- tetragonal CaAuZn₂Si (space group No. 107), uniaxial strain ε = -3.6% along [100]: HISS min. optical phonon freq. at Γ (imag. as negative) 96.16 cm⁻¹
- orthorhombic In₄P₂NSb (space group No. 25): mBEEF (remark: doubtful: it includes the strain energy of another functional's geometry) excess enthalpy over a mechanical mixture of Pmm2 In₄N₃Sb and Pmm2 In₄P₃Sb 38.89 meV atom⁻¹
- trigonal K₂CdSnBi₂ (space group No. 156), lattice parameters set to K₂PbSnBi₂ values: DFT (r2SCAN) calculated Eg 0.00 eV
- hexagonal ZrPtGe (space group No. 186): TM cell volume per atom 17.5 Å³/atom; vs expt.: ZrPtGe (Pnma): volume = 16.91 Å³/atom (295 K, diffraction)
- tetragonal PbFBr (space group No. 129), lattice parameters set to PbFCl values: hybrid DFT (HSE06) average distance from each atom to its closest neighbor 2.722 Å, mean distance d_avg of the 13 nearest atoms from the Br site 3.345 Å
- TiPd2In (space group Fm-3m): HISS (remark: without LO-TO splitting) highest-frequency Γ mode without LO–TO splitting 199 cm⁻¹
- trigonal Fr₆Te₂SeS (space group No. 143): hybrid DFT (HSE06) calculated Eg 2.19 eV
- orthorhombic PbHg₂ZnS₄ (space group No. 25): DFT-PBEsol (remark: doubtful) hole effective mass mh* harmonically averaged over directions 1.078 m_0
- trigonal PtSSe (space group No. 156), under 4 GPa pressure: HSE06+D3(BJ) calculated Eg 0.00 eV
- cubic Hf₃Sb (space group No. 221): DFT-PBEsol mean density of states in a window of roughly ±0.2 eV centred on EF 1.080 states/eV per atom, average electron speed at the Fermi level 3.409 10⁵ m/s, Drude plasma energy ħω_p averaged over directions 4.601 eV, direction-averaged ρλ 10.06 10⁻¹⁶ Ω m²
- orthorhombic In₃AlAs₂Sb₂ (space group No. 25): GAM (remark: without LO-TO splitting) highest-frequency Γ mode without LO–TO splitting 298 cm⁻¹
- monoclinic BaAsBS₄ (space group No. 12): SevenNet-0 (machine-learned potential) min. optical phonon freq. at Γ (imag. as negative) -54.08 cm⁻¹
- Ga3NPSb (space group P3m1), at 4 GPa: HSEsol cell volume per atom 18.4 Å³/atom
- tetragonal Sc₂ZrGaC (space group No. 123): hybrid DFT (HSE06) calculated Eg 0.00 eV
- tetragonal Sr₂GaNbO₆ (space group No. 87): DFT-PBEsol (remark: doubtful) conduction-band effective mass 1.57 m_0
- trigonal ZrTiSnS₆ (space group No. 156), uniaxial strain ε = -1% along [11-20]: TPSSh calculated lowest direct bandgap 1.190 eV